Calculated properties

- Mn2PbAl (P4/mmm, tetragonal), at the lattice parameters of Mn2GaAl: HSE03 calculated bandgap energy 0.00 eV
- In7N3Sb2As2 (P1), at 0.5 GPa: DFT-HSE06 calculated bandgap energy 0.00 eV
- LaScAl2O6 (P-3m1, trigonal): WC calculated bandgap energy 3.51 eV
- C22H18N4O6S2 (P2_1/c, monoclinic), uniaxially strained by +0.5% along [100]: r2SCAN+D3(BJ)-ATM calculated bandgap energy 1.56 eV
- famatinite-type In3GaAs4 (I-42m), -1.5% uniaxial strain along [001]: mBJ calculated bandgap energy 0.70 eV [experiment: unstrained In0.75Ga0.25As (alloy, F-43m): band gap 0.57 eV (12 K, band-to-band photoluminescence peak)]
- TiSi2O6 (C2, monoclinic), [001], [010] shear strain component = +1.8%: DFT-HSE06 calculated bandgap energy 6.11 eV
- ordered HgSe0.8Te0.2 (R3m, rhombohedral), +1.5% equibiaxial strain in (0001): r2SCANh calculated bandgap energy 0.00 eV
- BaCuZn2 (R-3m, rhombohedral): DFT (LDA) calculated bandgap energy 0.00 eV
- MnPt2Al (Cmmm, orthorhombic), +3% equibiaxial strain in (010): DFT-r2SCAN (remark: not the ground state) calculated bandgap energy 0.00 eV
- C10H9N3 (P-1, triclinic), at 1 gigapascals: rVV10 calculated bandgap energy 2.41 eV
- ZnIn2Se4, sheet: HSE06+D3(BJ) calculated bandgap energy 0.00 eV
- ordered Mg0.75Zn0.25O (Pmmm, orthorhombic), +2% equibiaxial strain in (100): DFT-PBEsol calculated bandgap energy 2.75 eV
- Ag3Cu2NiIn2 (R3m), at 20 GPa: LAK calculated bandgap energy 0.00 eV
- ordered In0.6Al0.4P0.2Sb0.8 (C2, monoclinic), -1.5% equibiaxial strain in (001): evGW@r2SCAN calculated bandgap energy 1.35 eV
- Si5C (P2/m, monoclinic), -0.75% equibiaxial strain in (001): DFT-PBEsol calculated bandgap energy 0.00 eV
- La3In3Se2S4 (P1, triclinic), at the lattice parameters of Y3In3Se2S4: DFT-PBEsol calculated bandgap energy 0.68 eV
- Sr2VO4 (I4/mmm, tetragonal), at the lattice parameters of Sr2SiO4: DFT-HSE06 calculated bandgap energy 0.00 eV [experiment: Sr2VO4 (I4/mmm): band gap 0.2 eV (film, optical conductivity)]
- Pd3S (Cmcm, orthorhombic), -1% equibiaxial strain in (010): DFT-HSE06 calculated bandgap energy 0.00 eV
- C10H8N6 (P2_1/c, monoclinic), [100], [010] shear strain component = +2.25%: HSE06+D3 calculated bandgap energy 4.03 eV
- Ir3Co4 (Imm2, orthorhombic): DFT-HSE06 (remark: not the ground state) calculated bandgap energy 0.00 eV
- TiP-type HfAs (P6_3/mmc, hexagonal), +3% equibiaxial strain in (0001): DFT-PBEsol calculated bandgap energy 0.00 eV
- FeMoO4Cl (P4/nmm, tetragonal): sX-LDA calculated bandgap energy 3.81 eV
- Ba5Bi2O2 (P4/mmm): TPSSh calculated bandgap energy 0.67 eV
- Ga7N3As3Sb (Imm2, orthorhombic), uniaxially strained by +2% along [100]: DFT-HSE06 calculated bandgap energy 0.00 eV